DFT results

ordered In$_{0.75}$Al$_{0.25}$Bi (P-4m2) by PBEsol -> lowest zone-center optical phonon frequency (negative if imaginary) 19.81 1/cm, κ$_{l}$,avg (300 K) 3.631 W/(m·K), in-plane (⊥ c) lattice thermal conductivity at room temperature 3.830 W/(m·K), c-axis lattice thermal conductivity at room temperature 3.232 W/(m·K), orientation-averaged phonon thermal conductivity at room temperature for isotopically pure material 3.632 W/(m·K)
Sc2S3 (R-3c), +1.6% biaxial strain in the (11-20) plane by r2SCAN -> computed lowest direct bandgap 2.018 eV [experiment: unstrained Sc2S3 (Fddd): band gap = 2.8 eV]
Ga$_{5}$InSb$_{6}$ (P3m1), -2% isotropic strain within the (10-10) plane by r2SCAN -> atomic volume 29.0 Å³ per atom
Fe2PtPd (P4/mmm), +2.4% biaxial strain in the (001) plane, other dimensions held by HSE06 -> net spin moment 1.87 μ_B/atom
RuNb$_{3}$ (Fm-3m) by HISS -> atomic volume 16.3 Å³ per atom
HgSbP (P3m1) by rVV10 -> E$_{f}$ 0.11 eV per atom
ScPt2Ga (I-4m2) by HSE06 -> computed band-gap energy 0.00 eV
SnTiHfO$_{6}$ (P312), at p = 1.5 GPa by r2SCAN (remark: without LO-TO splitting) -> ω$_{max}$(Γ) 737 1/cm
InPd$_{2}$Au$_{2}$ (C2/m) by PBEsol -> lowest zone-center optical phonon frequency (negative if imaginary) 87.68 1/cm, λ 0.211, conduction-electron mean free path at room temperature 20.16 nm
Heusler AlRh$_{2}$Mn by HISS (remark: without LO-TO splitting) -> ω$_{max}$(Γ) 291 1/cm
W$_{3}$Ti$_{5}$ (P4/mmm) by vdW-DF-cx -> D(E) averaged from about 0.2 eV below to about 0.2 eV above E$_{F}$ 1.587 states/eV per atom
HfNb$_{3}$CN$_{3}$ (P4mm) by r2SCAN+SOC -> D(E) averaged from about 0.2 eV below to about 0.2 eV above E$_{F}$ 0.417 states/eV per atom
AlAg$_{2}$La$_{2}$ (Immm) by HSE06 (remark: without LO-TO splitting) -> ω$_{max}$(Γ) 222 1/cm
Cs$_{3}$SO$_{4}$Cl (P-43m) by HSE06 -> theoretical density 3.401 g/cm³, ⟨d$_{NN}$⟩ 2.243 angstrom, unit cell dimension a 6.374 angstrom, average Cl-site bond length (6 nearest neighbors) 3.187 angstrom
ZrSrO$_{3}$ (P6$_{3}$/mmc) by MACE-MPA-0 (machine-learned potential) -> atomic volume 15.3 Å³ per atom [experiment: ZrSrO3 (Pnma): volume = 13.79 Å³/atom (diffraction)]
ordered Ga$_{0.8}$Al$_{0.2}$Sb (Imm2), sheared by +4.5% between the [001] and [010] axes by PBEsol -> total energy per atom referenced to zero strain 7.009 meV per atom, shear component of the stress tensor 1.731 GPa